First-principles data

According to DFT-LDA, BaB2GeO6 (space group R-3) (+1.5% uniaxial strain along [0001], other dimensions held) has a calculated direct gap Eg,dir of 4.395 eV.
At the MS-B86bl level, ordered Sn₀.₃Si₀.₇ (space group R3m) shows a calculated direct gap Eg,dir of 0.244 eV.
At the r2SCAN meta-GGA level, chalcopyrite ZnGeAs₂ (space group I4̄2d) (+3.6% biaxial strain in the (110) plane, other dimensions held) (remark: doubtful: the gap is so narrow that the bands may be crossed or inverted) shows a calculated direct gap Eg,dir of 0.107 eV. As measured, unstrained ZnGeAs2 (I-42d) has a band gap of 1.15 eV.
At the GW (G₀W₀@PBEsol) level, CaZnHf2O6 (space group Imm2) shows a calculated direct gap Eg,dir of 4.776 eV.
According to HSE06 hybrid DFT, Ca₂SF₂ (space group P3̄m1) (+3% shear strain between [0001] and [1-100]) has a calculated direct gap Eg,dir of 4.754 eV, a strain-induced change in total energy of 2.390 meV/atom and a tangential stress of 1.456 GPa.
According to RS-DDH, ScNa₂AsS₄ (space group P2/m) (on the lattice of Na2ScSbS4) has a calculated direct gap Eg,dir of 2.405 eV.
According to HSE06 hybrid DFT, ordered Cd₀.₅Zn₀.₅Se₀.₅Te₀.₅ (space group P3m1) has a calculated direct gap Eg,dir of 1.091 eV.
According to HSE06 hybrid DFT, VNbO₅ (space group Pmn2₁) has a calculated direct gap Eg,dir of 3.578 eV.
According to DFT-LDA, ordered Mg₀.₅Zn₀.₅O (space group Pmmn) has a calculated direct gap Eg,dir of 2.921 eV. As measured, Mg0.5Zn0.5O (alloy, P63mc) has a band gap of 4.5 eV (film).
According to HSEsol, AlN (space group F-43m) (-2% uniaxial strain along [110]) has a calculated direct gap Eg,dir of 5.635 eV, a strain-induced change in total energy of 4.527 meV/atom and a σ_uniaxial (tensile > 0) of -7.164 GPa. When AlN (F-43m) is measured, the smallest direct gap is 5.93 eV (film, spectroscopic ellipsometry).
According to DFT (PBEsol), KIF₂ (space group P6₃/mmc) (+3% biaxial strain in the (10-10) plane, other dimensions held) has a calculated direct gap Eg,dir of 1.594 eV.
At the r2SCAN meta-GGA level, ordered GaP₀.₅As₀.₅ (space group R3̄m) shows a calculated direct gap Eg,dir of 1.276 eV. As measured, GaP0.5As0.5 (alloy, F-43m) has a smallest direct gap of 2.04 eV (polycrystal, 1e+17 carriers per cm³, 300 K, electroreflectance).